DFT results

Calculations on INPt2 (P-4m2, tetragonal) with PET-OMAD-S (machine-learned potential) (remark: doubtful: it relaxed to a cell whose proportions differ from the given one's by over 8%) yield a volume of 18.2 Å³/atom.
With rev-vdW-DF2, we obtain for Pb3Se3SnTe (Pm, monoclinic) a volume of 30.4 Å³/atom.
Calculations on CSiTi2 (Pmmn, orthorhombic) (at 3 GPa) with DFT-PBE yield a volume of 13.0 Å³/atom.
Calculations on the barium titanium tin oxide Ba2TiSnO6 (P4mm, tetragonal) (-1% biaxial strain in the (001) plane) with PET-OMAD-S (machine-learned potential) yield a volume of 13.3 Å³/atom.
With DFT-r2SCAN, we obtain for tungsten triselenide (WSe3) (P6/mmm, hexagonal) a volume of 32.2 Å³/atom.
With DFT-PBEsol, we obtain for ReMoO6 (P6/mmm) (+2% biaxial strain in the (10-10) plane) a volume of 15.3 Å³/atom.
With DFT-PBEsol, we obtain for In2Ga3N5 (R3m) (-1.2% biaxial strain in the (0001) plane) a volume of 12.8 Å³/atom.
With SevenNet-0 (machine-learned potential), we obtain for AuGaSeTe (R3m, rhombohedral) (-0.5% biaxial strain in the (0001) plane) a volume of 28.6 Å³/atom.
Calculations on tantalum pentoxide (Ta2O5) (Cmmm, orthorhombic) (+0.8% uniaxial strain along [100]) with PET-MAD-S 1.6+D3(BJ) (machine-learned potential) yield a volume of 13.8 Å³/atom. Measurements on unstrained Ta2O5 (Pmmm) find a volume of 12.73 Å³/atom (diffraction).
With rev-vdW-DF2, we obtain for rhenium ditelluride (ReTe2) (Pa-3, cubic) a volume of 23.3 Å³/atom.
Calculations on the scandium indium gallium oxide ScIn2GaO6 (R3, rhombohedral) (-1.2% biaxial strain in the (0001) plane) with DFT-PBE yield a volume of 11.9 Å³/atom.
With DFT-PBEsol, we obtain for the sodium palladium hydride Na2PdH4 (I4/mmm, tetragonal) a volume of 12.9 Å³/atom.
Calculations on RuCo (Cmmm) with DFT-PBE yield a volume of 13.0 Å³/atom.
Calculations on BiSSb3Se2Te3 (Cm, monoclinic) with MACE-MPA-0+D3(BJ) (machine-learned potential) yield a volume of 29.4 Å³/atom.
Calculations on aluminum (Al) (at 6 GPa) with DFT-r2SCAN yield a volume of 15.0 Å³/atom. As measured, Al (Fm-3m) at ambient pressure has a volume of 16.41 Å³/atom (diffraction).
With PET-OMat-S (machine-learned potential), we obtain for Ta2NbCN2 (Imm2) a volume of 11.8 Å³/atom.
With PET-OMAD-S+D3(BJ) (machine-learned potential), we obtain for barium titanate (BaTiO3) (C2221, orthorhombic) (+2.4% biaxial strain in the (001) plane) a volume of 13.2 Å³/atom. In experiments on unstrained BaTiO3 (R3m), the volume is 12.84 Å³/atom (diffraction).
Calculations on perovskite yttrium chromite (-1% biaxial strain in the (001) plane) with MACE-MPA-0 (machine-learned potential) (remark: not the ground state) yield a volume of 11.3 Å³/atom.
With DFT-PBE, we obtain for the hafnium titanium niobium nitride Hf3TiNb2N6 (C2/m, monoclinic) (-1.5% uniaxial strain along [001]) a volume of 11.0 Å³/atom.
Calculations on Cd4S4SeZn (Cm, monoclinic) (-1.2% uniaxial strain along [010]) with Stillinger-Weber (force field) yield a volume of 24.1 Å³/atom.
Calculations on LaAu3Al7 intermetallic (R-3c, rhombohedral) with MACE-MPA-0 (machine-learned potential) yield a volume of 18.8 Å³/atom.
With SevenNet-l3i5 (machine-learned potential), we obtain for CuGaO2 (R3m) a volume of 12.4 Å³/atom. Experimentally, CuGaO2 (R-3m) has a volume of 11.32 Å³/atom (diffraction).
With DFT-PBEsol, we obtain for LiCaAgAl intermetallic (F-43m, cubic) (at 2.5 GPa) a volume of 18.4 Å³/atom.
With MACE-MPA-0 (machine-learned potential), we obtain for LaPd5 intermetallic (P6/mmm, hexagonal) a volume of 19.1 Å³/atom. Experiment gives it a volume of 17.97 Å³/atom (diffraction).